DFT results

Li3TaSe2Te2 in Cc / PBEsol / calculated band gap 1.98 eV
Cu2WS2Se2, sheet / LDA / calculated minimum direct band gap 1.731 eV
Co1 P1 W1 in Pnma, No. 62, -0.5% equibiaxial strain in (001) / PBE / E_strained − E_unstrained 0.893 meV per atom / mean biaxial stress (tension positive) -2.318 GPa
C1 Ge1 Si1 Sn1 in Pmm2, No. 25, pressurized to 16 GPa / r²SCAN / DOS within ~0.2 eV of EF 0.213 states/eV per atom / mean magnitude of the group velocity on the Fermi surface 9.325 10⁵ m/s
FeMn3Zn4 in P4/mmm, +3% biaxial strain in the (001) plane / PBE+rVV10L / DOS within ~0.2 eV of EF 0.597 states/eV per atom / spin polarization near the Fermi level -40.83 % / largest local spin magnetic moment μ_spin 2.906 μ_B
MoRuPt4Si6 in Pm / PBEsol / cell parameter a 5.443 Å / b 3.518 Å / lattice parameter c 9.017 Å / mass per unit volume 11.02 g/cm^3 / mean distance to the closest neighbouring atom 2.428 Å / angle β between the conventional lattice vectors a and c 90.34 degrees
B6As in R-3m / PBE (remark: without LO-TO splitting) / highest Γ-point phonon frequency 1001 1/cm
Nb1 Ru1 in P4/mmm, No. 123, under uniaxial strain of +1.2% in the [110] direction / PET-OMat-S (machine-learned potential) / E_strained − E_unstrained 0.995 meV per atom / uniaxial stress (+ tensile, − compressive) 1.638 GPa
C1 N1 V2 in P4/mmm, No. 123, -0.8% equibiaxial strain in (110) / PET-OMat-S (machine-learned potential) / E_strained − E_unstrained 2.428 meV per atom / mean biaxial stress (tension positive) -5.596 GPa
α-Bi2SeO5 in Aem2, +1% uniaxial strain along [001] / PBE+D3(BJ) / electron effective mass m* 0.62 mₑ
2H-SiC in P6_3mc, No. 186, +1% axial strain along [0001] at fixed cross-section / GW (G₀W₀@PBE) / calculated band gap 3.06 eV [experimental value: unstrained SiC (2H, P63mc): band gap = 3.33 eV]
N1 Re3 in P-6m2, No. 187, +3% equibiaxial strain in (11-20) / PBEsol / cell parameter a 2.857 Å / lattice parameter c 7.321 Å / mass per unit volume 18.86 g/cm^3 / mean distance to the closest neighbouring atom 2.311 Å / distance from nitrogen to the closest atom in its first coordination shell 2.169 Å / longest N bond length in the first coordination shell 2.205 Å [experimental value: unstrained N1 Re3 (P-6m2): a = 2.811, c = 7.154 Å]
ReW3Se4Te4 in P3m1 / LDA / DOS within ~0.4 eV of EF 0.294 states/eV per atom / largest local spin magnetic moment μ_spin 0.000 μ_B
Ta1 W3 in Cmmm, No. 65 / SevenNet-0 (machine-learned potential) / E_form -0.11 eV atom⁻¹
ordered RuGe0.25Si0.75 in R3, No. 146 / PBE / atomic volume 13.6 Å³/atom
ordered Sn0.5Ge0.5 in F-43m, No. 216 / PET-MAD-S 1.6 (machine-learned potential) / E_form 0.02 eV atom⁻¹
Si2 Ta1 Ti3 Zn2 in Cmcm, No. 63 / optB88-vdW (remark: doubtful: it includes the strain energy of another functional's geometry) / ΔE vs. Fmm2 order -23.05 meV per atom
ordered Hf0.75Ti0.25B in Cmmm, No. 65, pressurized to 6 GPa / PBEsol / DOS within ~0.2 eV of EF 0.511 states/eV per atom
Cu2SSe in P3m1, +2% biaxial strain in the (0001) plane / PBEsol / cell parameter a 3.911 Å / lattice parameter c 16.66 Å / mass per unit volume 5.375 g/cm^3 / mean distance to the closest neighbouring atom 2.290 Å / distance from selenium to the closest atom in its first coordination shell 2.262 Å / longest Se bond length in the first coordination shell 2.395 Å
hexagonal La2O2S, -1.2% equibiaxial strain in (11-20) / PBEsol / calculated band gap 2.97 eV
Hf1 O9 Pb3 Ti2 in P4/mmm, No. 123 / PBE0 / calculated minimum direct band gap 3.639 eV
Hf1 N7 Nb4 Ta2 in Cm, No. 8, -0.5% equibiaxial strain in (001) / PBE / atomic volume 10.9 Å³/atom
Mo4 Ta1 W2 Zr1 in R-3m, No. 166 / EAM (force field) / lowest zone-center optical phonon frequency (negative if imaginary) 111.3 1/cm
Pd1 Pt1 S2 Te2 in Pm, No. 6 / r²SCAN+rVV10 (remark: doubtful: it includes the strain energy of another functional's geometry) / E_form -0.38 eV atom⁻¹